Simulation summary

Formula; Symmetry; System; Method; Remark; Result; measured
Y6MoO12; R-3; -3% uniaxial strain along [11-20]; r2SCAN+D3(BJ); -; calculated band gap 2.60 eV; -
CsYTe2; R3m, No. 160; -; GGA-PBEsol; -; static dielectric constant ε_0 13.2; -
Y4PdZn2Al; R-3m, No. 166; -; r²SCAN; -; "a 5.036 Å; c-axis length 24.60 Å; crystallographic density D_x 5.715 g/cm3; mean nearest-neighbour (NN) spacing 3.029 Å"; -
LaLuCo2Si2; Imma, No. 74; +1.2% [100] uniaxial strain; HSE; doubtful; calculated band gap 0.25 eV; -
orthorhombic WO3; Pbcn, No. 60; -; GGA-PBEsol; -; mean atomic volume 13.7 Å³ per atom; WO3 (P21/c): volume 13.24 Å³/atom (diffraction)
NiPS; P3m1, No. 156; -; rVV10; -; ΔE_f -0.20 eV/atom; -
ordered NaCd0.5Zn1.5Al0.5Ga0.5S4; P1, No. 1; constrained to the Ag2CdZn3AlGaS8 lattice; HSE; -; calculated band gap 3.79 eV; -
Ba2TlInBr5Cl; P1, No. 1; -; r2SCAN+SOC; doubtful; electron effective mass m* 1.34 m_0; -